Simulation summary

## CoCsS₂ (Cmce, no. 64)
r2SCAN results
ΔH_f: -0.8 eV per atom

## Al₂NaKS₄ (I4̄, no. 82)
HSEsol results
computed energy band gap: 4.5 eV

## Pt₂BiO₄ (I4₁/a, no. 88)
PBE results
theoretical density: 11.96 g/cm3
energy above the convex hull of competing phases: -4 meV per atom
E_coh: 4.48 eV per atom
electronic DOS g(E_F): 0.34 per eV per atom

## BaSrMn2P4 (Amm2)
r2SCAN results
atomic volume: 23 Å³ per atom

## Ba₂PI (R3̄m, no. 166)
r2SCAN results
clamped-ion permittivity ε_∞ computed with the r2SCAN functional: 5.30

## Lu₇Na₂K₃O₁₃ (Pmn2₁, no. 31)
r2SCANh results
ΔH_f: -3.2 eV per atom

## GaZn₂CuSe₄ (P222₁, no. 17)
r2SCAN+rVV10 results
theoretical density: 5.48 g/cm3
E_coh: 3.36 eV per atom

## cattierite (CoS₂)
r2SCAN+rVV10 results
atomic volume: 14 Å³ per atom
measured: volume 14.16 Å³/atom (295 K, diffraction)

## LuLiO₂ (Pnma, no. 62)
HSE06 results
computed min. direct gap: 6.12 eV

## chalcopyrite CdGeAs₂
r2SCAN results
computed energy band gap: 0.1 eV
measured: band gap 0.53 eV (0 K)

## Cr₂O₅ (C2/c, no. 15)
r2SCAN+U results
atomic volume: 10 Å³ per atom

## Be₅Mn (F4̄3m, no. 216)
r2SCAN results
site magnetic moment (max.): 3.05 μB
magnetisation μ_0M: 0.68 T
absolute value of the spin polarization at E_F: 22 %
energetic preference for ferromagnetism over the lowest-lying alternative ordering: 59 meV per magnetic atom

## Ba2LuUO6 (Fm-3m)
r2SCAN results
ΔH_f: -3.6 eV per atom

## FeYN₂ (I4̄2d, no. 122)
r2SCAN+rVV10 results
site magnetic moment (max.): 3.28 μB
magnetisation μ_0M: 0.00 T
energetic preference for ferromagnetism over the lowest-lying alternative ordering: -374 meV per magnetic atom

## TaAgTl₂S₄ (Cm, no. 8)
r2SCAN+rVV10 results
bulk modulus K: 23 GPa

## Cr23C6-type Al₃Co₂₀B₆
r2SCAN results
ΔH_f: -0.2 eV per atom